WC-type OsB: theory against experiment

Lattice constant c. Calculations give 2.866 Å with r²SCAN. Measurements give 2.873 Å and 2.871 Å (experimental value quoted from the source's ref. 10).

Bulk modulus. Calculations give 377 GPa with PBEsol, 379 GPa with the RPA on the bulk modulus (on r²SCAN's orbitals), 374 GPa with r²SCAN and 348.1 GPa with PET-OMAD-S (machine-learned potential). Measurements give 431 GPa (powder).

Lattice constant a. Calculations give 2.883 Å with r²SCAN. Experiment gives 2.876 Å (WC type).